Simulation summary

Calculations on ordered GaTe0.25Se0.5S0.25 [P3m1] (P3m1 ordered phase, 12% dissimilar pairs) with r²SCAN+D4 yield a calculated electronic band gap of 0.74 eV.

Calculations on VTa2C3 [C2/c] ([100]–[010] shear strain: +3.38%) with r2SCAN yield a calculated electronic band gap of 0.00 eV.

Calculations on Zr5Hf2N7 [C2/m] ((010) in-plane biaxial strain of +2.4%) with LAK yield a calculated electronic band gap of 0.00 eV.

With GFN1-xTB (tight binding), we obtain for AlB5P6 [Amm2] (4 GPa) a calculated electronic band gap of 0.00 eV.

With vdW-DF-C09, we obtain for 1T-HfSe2 [P-3m1] (4 GPa) a calculated electronic band gap of 0.00 eV. Measurements on HfSe2 (1T octahedral layered, P-3m1) at ambient pressure find a band gap of 1.13 eV.

With HSE06, we obtain for MgCd2ZnSe4 [R3m] (on the lattice of MgCd2ZnS4) a calculated electronic band gap of 2.34 eV.

With PBEsol, we obtain for TaAlO4 [Pbcn] a calculated electronic band gap of 3.31 eV.

Calculations on ordered W0.5Mo0.5P1.5As0.5 [Cm] with TPSS yield a calculated electronic band gap of 0.00 eV.

With r2SCAN, we obtain for ordered Mg0.5Cd0.5Se0.25Te0.75 [Amm2] (under uniaxial strain of -1% in the [001] direction) a calculated electronic band gap of 1.64 eV.

With PBE, we obtain for ZnCd3S4 [Cm] a calculated electronic band gap of 1.13 eV.

With PBE0, we obtain for rock-salt MgS [Fm-3m] a calculated electronic band gap of 4.53 eV.

Calculations on ordered Ge0.25Si0.75 [Pmn2_1] (+1.5% (001) biaxial strain, out-of-plane dimension fixed) with HSE06@PBE yield a calculated electronic band gap of 0.96 eV.

Calculations on In3Ga5N8 [P3m1] with HSE06@PBE yield a calculated electronic band gap of 1.20 eV.

With HSE06, we obtain for SnZnTi6 [P-6m2] ((11-20) in-plane biaxial strain of -1%) a calculated electronic band gap of 0.00 eV.

Calculations on a sheet of GeSc2Te4 (+2.4% uniaxial strain along a shortest lattice vector) with WC yield a calculated electronic band gap of 0.74 eV.

Calculations on 3C-SiC [F-43m] with GW (G₀W₀@PBEsol) yield a calculated electronic band gap of 2.24 eV. Experiment gives it a band gap of 2.2 eV (3C, 298 K).

Calculations on HfMo2N3 [P63/mmc] with PBE yield a calculated electronic band gap of 0.00 eV.

Calculations on Al2YInN4 [P-42m] with LDA yield a calculated electronic band gap of 1.47 eV.

Calculations on ZnSrNF [P4/nmm] with HSE06@PBE yield a calculated electronic band gap of 2.55 eV.

With PW91, we obtain for NbScSi2 [Pmc2_1] ((001) in-plane biaxial strain of -1.5%) a calculated electronic band gap of 0.00 eV.

Calculations on Ag2H2OSe [Pm] ([010]–[100] shear strain: +4.5%) with PBE (remark: doubtful: the gap is so narrow that the bands may be crossed or inverted) yield a calculated electronic band gap of 0.10 eV.

Calculations on ordered Zr0.125Ti0.875Si [Amm2] (-2.4% (100) biaxial strain, out-of-plane dimension fixed) with PBEsol yield a calculated electronic band gap of 0.00 eV.

Calculations on MgSiN2 [P-6m2] with PBEsol (remark: doubtful: the gap is so narrow that the bands may be crossed or inverted) yield a calculated electronic band gap of 0.12 eV. In experiments on MgSiN2 (Pna21), the band gap is 5.6 eV (X-ray emission and absorption).

With HSE06, we obtain for a sheet of Hf3S2Te3Se (remark: doubtful: the step to a band edge, which was taken from another method's bands, may not hold here) a calculated electronic band gap of 0.54 eV.